DFT results

Compound, Symmetry, System, Functional, Remark, Result, measured
MgKSb, P4/nmm, -, r2SCAN with spin–orbit coupling, -, intrinsic Seebeck coefficient at 900 K -408 uV/K, -
ZnCaSrSbAs, Cmc2_1, T = 600 K, r2SCAN+rVV10, -, third-order anharmonic force in classically sampled thermal configurations as a percent of the harmonic force 27; four-phonon share of heat-carrying phonon scattering in per cent 12; coherences' conductivity κC as a percentage of total lattice thermal conductivity 18, -
FeCoRb2S4, Fddd, T = 300 K, r2SCAN+rVV10, "These force constants put the top of the spectrum at 394 cm⁻¹, where frozen waves give 440, so the fit is doubtful", phonon thermal conductivity (κph) 1.4 W m-1 K-1; lattice thermal conductivity κ_pure of isotopically pure material 1.4 W m-1 K-1; lattice thermal conductivity at a crystallite size of 100 nm 1.2 W m-1 K-1; lattice thermal diffusivity 0.95 mm²/s; constant-volume heat capacity 1.49 MJ/(m³ K); specific-heat-weighted anharmonic phonon linewidth in percent of frequency 3.2, -
CsGaCl4, Pnma, -, r2SCAN+rVV10, has imaginary modes, "lowest phonon frequency ω_min (imaginary shown as negative) -11 1/cm; maximum phonon frequency 405 1/cm; ωLO,max at Γ 405 1/cm", -
LiMg2Tl, Fm-3m, holes, r2SCAN with spin–orbit coupling, "The undoped crystal's own electrons and holes change the coefficient by 10 μV/K or more up to 10²¹ per cm³ at 300 K, up to 10²¹ at 600 K and up to 10²¹ at 900 K, and the second set's often at heavier doping and lower temperature too. Those values, of which some even have their sign reversed, hang on the overlap, and on giving electrons and holes the same relaxation time. r2SCAN can close a real gap. HSE06 gives these bands no gap", "S (600 K, doping 1e+18 cm⁻³) -9 uV/K; S (600 K, doping 1e+19 cm⁻³) -9 uV/K; S (600 K, doping 1e+20 cm⁻³) -8 uV/K; S (600 K, doping 1e+21 cm⁻³) 0 uV/K", -
BiPr2N, P4/nmm, holes, r2SCAN with spin–orbit coupling, "The undoped crystal's own electrons and holes change the coefficient by 10 μV/K or more up to 10²⁰ per cm³ at 300 K, up to 10²¹ at 600 K and up to 10²¹ at 900 K, and the second set's often at heavier doping and lower temperature too. Those values, of which some even have their sign reversed, hang on the overlap, and on giving electrons and holes the same relaxation time. r2SCAN can close a real gap. In the DFT code and without spin-orbit coupling, HSE06 gives these bands no gap", "S (300 K, doping 1e+18 cm⁻³) 7 uV/K; S (300 K, doping 1e+19 cm⁻³) 7 uV/K; S (300 K, doping 1e+20 cm⁻³) 9 uV/K; S (300 K, doping 1e+21 cm⁻³) 26 uV/K", -
In2GeTe, I-42d, -, HSE06 with spin–orbit coupling, -, intrinsic Seebeck coefficient at 300 K -506 uV/K; intrinsic Seebeck coefficient at 600 K -254 uV/K; intrinsic Seebeck coefficient at 900 K -169 uV/K, -
L10 AuAg, -, -, r²SCAN, -, Drude plasma energy 8.7 eV; r.m.s. band velocity at the Fermi level 1.40 ×10⁶ m/s; Allen–Dynes logarithmically averaged phonon energy 9.8 meV; root-mean-square phonon energy ħω_2 weighted by electron–phonon coupling 11 meV; Eliashberg function moment 2∫ω α²F(ω) dω 24 meV²; phonon energy at 50% of the integrated e-ph coupling strength λ 9.8 meV, "Au0.5Ag0.5 (alloy, Fm-3m): plasma energy 9.02 eV (film, Drude term of a Drude plus two-critical-point model)"
θ-aluminum(III) oxide, C2/m, -, r²SCAN, without LO-TO splitting, highest phonon wavenumber at q = 0 (without LO–TO splitting) 843 1/cm, "Al2O3 (corundum, R-3c): highest zone-centre phonon 751 cm⁻¹ (ceramic, Raman backscattering)"
lanthanum monosilicate, C2/c, -, HSE06, -, electronic dielectric constant 3.29; optical refractive index 1.82; double refraction 0.046; sub-bandgap reflectance 0.084; electronic polarizability 12.8 Å³ per formula unit, "La2SiO5 (P21/c): refractive index 1.875 (at 589 nm, greatest principal value)"
MoDyO4Br, P-1, -, r²SCAN, without LO-TO splitting, highest phonon wavenumber at q = 0 (without LO–TO splitting) 963 1/cm, -
Mn4SrO8, C2/m, T = 300 K, r2SCAN+U, -, phonon thermal conductivity along the a axis 9.4 W m-1 K-1; b-direction phonon thermal conductivity kph 19 W m-1 K-1; κph ∥ c 6.6 W m-1 K-1, -